First-principles data

Bi6Cu3S10I in Pnma by hybrid DFT (HSE06) -> computed band gap 1.42 eV
hcp hafnium in P63/mmc by B3LYP -> elastic constant C33 197 GPa, elastic constant C44 68.0 GPa, elastic constant C66 66.3 GPa [measured: C33 = 196.9 GPa (α, hcp, single crystal, 298 K, adiabatic), C44 = 55.7 GPa (hexagonal, single crystal, 293 K), C66 = 52 GPa (single crystal, 298 K)]
β-potassium hexafluoroaluminate by r2SCAN+D3 -> formation energy -3.47 eV per atom [measured: K3AlF6 (I41/a): formation enthalpy = -3326.3 kJ/mol, or -3.4475 eV/atom (298 K)]
α-strontium aluminate by vdW-DF3-opt2 -> lattice constant a 5.186 Å, lattice constant b 8.813 Å, lattice constant c 8.420 Å, cell angle β 93.60 degrees [measured: a = 8.447, b = 8.816, c = 5.163 Å (diffraction, on the paper's own axes)]
GdAl2 in Fd-3m by DFT (PBEsol) -> formation energy -0.54 eV per atom
2H-MoSe2 in P63/mmc by PBE0 -> bulk modulus 26 GPa [measured: bulk modulus = 45.7 GPa]
powellite (calcium molybdate) by HSEsol (remark: without LO-TO splitting) -> highest zone-center phonon frequency 937 cm⁻¹ [measured: highest zone-centre phonon = 877 cm⁻¹ (Raman spectroscopy)]
calcium metatantalate in Pnma by r2SCAN+D4 -> computed least direct gap 4.12 eV
grossular (Ca3Al2Si3O12) by HSEsol -> electronic permittivity 3.00
dicobalt boride in I4/mcm by hybrid DFT (HSE06) -> formation energy -0.04 eV per atom
inverse Heusler Fe2CoSi in F-43m by r2SCAN+D3 -> lattice constant a 5.540 Å [measured: a = 5.64 Å (polycrystal, 295 K, powder X-ray diffraction)]
CsCdInTe3 in C2/c by vdW-DF2 -> volume 45.2 Å³ per atom [measured: volume = 39.58 Å³/atom (293 K, diffraction)]
cesium manganese bromide in P63/mmc by LAK (remark: in its own antiferromagnetic order) -> net magnetic moment 0.00 μB per atom
hexaindium heptasulfide in P21/m by HSE06+D3 -> lattice constant a 9.004 Å, lattice constant b 3.850 Å, lattice constant c 16.915 Å, cell angle β 101.48 degrees [measured: a = 9.09, b = 3.887 Å (crystal structure determination, on the paper's own axes)]
IrSi3 in P63mc by rev-vdW-DF2 -> lattice constant a 4.776 Å, lattice constant c 6.369 Å [measured: a = 4.35, c = 6.63 Å (hexagonal)]
YCu2 in Imma by DFT-LDA -> isotropic shear modulus 24.2 GPa, isotropic Young's modulus 67.3 GPa, isotropic Poisson's ratio 0.391, elastic constant C11 159 GPa, elastic constant C12 75.2 GPa, elastic constant C13 109 GPa
Th7Rh3 in P63mc by DFT (PBEsol) -> formation energy -0.54 eV per atom [measured: formation enthalpy = -757.3 kJ/mol (hexagonal, 298 K)]
inverse spinel cobalt gallate in Imma by DFT-LDA -> volume 9.8 Å³ per atom
Ag5IO6 in R-3c by B3LYP -> computed least direct gap 1.49 eV [measured: band gap = 1.4 eV (optical)]
ThCr2Si2-type LaPd2As2 by optB88-vdW -> formation energy -0.89 eV per atom
Fe2MnGa in Fm-3m by HSEsol (remark: in its own antiferromagnetic order) -> net magnetic moment 0.00 μB per atom
minium (red lead) by r2SCAN+D3 -> lattice constant a 8.835 Å, lattice constant c 6.606 Å [measured: a = 8.824 Å (minium)]
Sm2Ti2O5S2 in I4/mmm by MS2 -> formation energy -3.03 eV per atom
wurtzite beryllium oxide by r2SCANh -> electronic permittivity 2.90 [measured: electronic permittivity = 3 (wurtzite)]